First-principles data

| Compound | Space group | System | Method | Remark | Volume [Å³ per atom] | lab value |
|---|---|---|---|---|---|---|
| InB3As4 | Cm | - | HSE06 | - | 16.8 | - |
| Ba1 Cu2 O2 | I4₁/amd | at 9 gigapascals | rigid-ion Morse (force field) | doubtful: it relaxed to a cell whose proportions differ from the given one's by over 8% | 14.0 | Ba1 Cu2 O2 (I41/amd) at ambient pressure: volume = 16.48 Å³/atom (diffraction) |
| Y2ScCu3 | P4/mmm | - | r2SCAN | - | 19.4 | - |
| anti-ReO3 Cu₃N | - | -1.5% uniaxial strain parallel to [111] | PBEsol | - | 13.5 | unstrained Cu3N (Pm-3m): volume = 13.87 Å³/atom (diffraction) |
| ordered AlP₀.₂₅Sb₀.₇₅ | I4̄2m | - | r2SCAN | - | 26.9 | - |
| Sn1 Ta1 V2 | Cmcm | (001) plane strained biaxially by -2.25% | HSE06 | - | 15.7 | - |
| ordered CuIn₀.₂Al₀.₈ | P4/mmm | - | TM | doubtful: the cell isn't fully relaxed | 13.6 | - |
| Br3 Cs2 Cu1 Fr2 | Cmmm | - | r²SCAN+D3(BJ) | - | 49.2 | - |
| K2 S1 | P4₂/mnm | - | LDA | - | 37.1 | K2 S1 (Fm-3m): volume = 33.65 Å³/atom (diffraction) |
| As1 Ti1 Zr1 | I4/mmm | at 10 gigapascals | AM05 | - | 16.2 | - |
| ScCuIn | P63/mmc | - | AM05 | - | 18.2 | - |
| Ni1 Ru2 Sc3 | P4/mmm | - | HSE06 | - | 16.1 | - |
| Cd3 Se3 Te1 Zn1 | Pm | (010) plane strained biaxially by -2.4% | PET-MAD-S 1.6 (machine-learned potential) | - | 28.1 | - |
| Co1 Ge1 Ir1 Ti1 | I4̄m2 | +2% uniaxial strain parallel to [001] | PBEsol | - | 13.2 | - |
| Ba1 O2 Zn1 | P3₁21 | -1.2% uniaxial strain parallel to [0001] | r2SCAN | - | 16.7 | unstrained Ba1 O2 Zn1 (P3121): volume = 17.00 Å³/atom (diffraction) |
| tetragonal BaO₂ | I4/mmm | -1% uniaxial strain parallel to [100] | GAM | - | 17.4 | unstrained BaO2 (I4/mmm): volume = 16.52 Å³/atom (diffraction) |
| Au1 Ni2 Si1 | P4/mmm | - | OFR2 | - | 12.3 | - |
| Ba3 Hf2 O9 Zr1 | P3̄m1 | - | PBEsol | - | 14.5 | - |
| Be2 Cd1 Se6 Zn3 | P3m1 | - | PBEsol | - | 21.4 | - |
| NiAs-type CoSb | - | - | PET-OMAD-S (machine-learned potential) | - | 16.3 | volume = 16.79 Å³/atom (diffraction) |
| Ir1 Nb1 W2 | P4₂/mmc | - | PBEsol | - | 15.7 | - |
| As1 Ru1 Se1 | P2₁/c | - | rev-vdW-DF2 | - | 18.2 | - |
| Cu8 Sc2 Ti1 Zr1 | I4/mmm | - | PBEsol | - | 14.2 | - |
| Mg3Cu3S4Te2 | P3m1 | at 4 GPa | r2SCAN | - | 21.1 | - |